{"compound": "3R-LaCuO₂", "method": "WC", "volume per atom [A^3/atom]": 17.8, "experimental value": "volume = 18.10 Å³/atom (diffraction)"}
{"compound": "ZnLaYAl", "space_group": "F-43m", "method": "PET-MAD-S 1.6 (machine-learned potential)", "volume per atom [A^3/atom]": 25.3}
{"compound": "LuTaP₂", "space_group": "P6₃/mmc", "method": "r2SCAN meta-GGA", "volume per atom [A^3/atom]": 17.9}
{"compound": "CsGaPH", "space_group": "P3m1", "method": "DFT (PBEsol)", "volume per atom [A^3/atom]": 22.3}
{"compound": "WAlS4", "space_group": "C2/m", "method": "HSE12s", "volume per atom [A^3/atom]": 18.9}
{"compound": "MgZrZn", "space_group": "P4/nmm", "method": "r2SCAN meta-GGA", "volume per atom [A^3/atom]": 19.5}
{"compound": "AlB4N5", "space_group": "R3m", "method": "PBEsol+D4", "volume per atom [A^3/atom]": 6.7}
{"compound": "CuAl₇", "space_group": "Pmmm", "method": "PET-OMAD-S (machine-learned potential)", "volume per atom [A^3/atom]": 15.4}